DFT results

At the HSE06+D3 level, Na₂Ti₃O₇ [P2₁/m, #11] shows a computed band-gap energy of 5.0 eV. Experimentally, Na2Ti3O7 (P21/m) has an optical gap of 3.7 eV (pristine, undoped, UV-vis diffuse reflectance).
At the r²SCAN0 level, iridarsenite (IrAs₂) (on the r2SCAN structure) shows a computed band-gap energy of 2.0 eV. When IrAs2 (P21/c) is measured, the optical gap is 1.0 eV (300 K, direct, approximate).
According to LC-ωPBE, alpha-CsCl (on the r2SCAN+rVV10 structure) has a computed band-gap energy of 12.1 eV. Experimentally, it has a band gap of 8.3 eV.
At the PBEsol with ACBN0's U's level, Rb₂CuVS₄ [Fddd, #70] (on the r2SCAN+rVV10 structure) shows a computed band-gap energy of 1.4 eV.
According to G0W0@r²SCAN, plus r²SCAN's shift by spin-orbit coupling, Na₃WO₄Cl [P4/nmm, #129] (on the r2SCAN structure) has a computed band-gap energy of 7.7 eV.
According to r²SCANh, CsPbI2Br [Pnma] (on the r2SCAN+rVV10 structure) has a computed band-gap energy of 2.6 eV.
At the r²SCANh level, CdP₄ [P2₁/c, #14] (on the r2SCAN structure) shows a computed band-gap energy of 1.1 eV. In the lab, CdP4 (P21/c) shows a band gap of 1.0 eV (monoclinic).
According to r²SCANh, α-GeSe has a computed band-gap energy of 1.5 eV. When it is measured, the band gap is 1.1 eV (orthorhombic, indirect).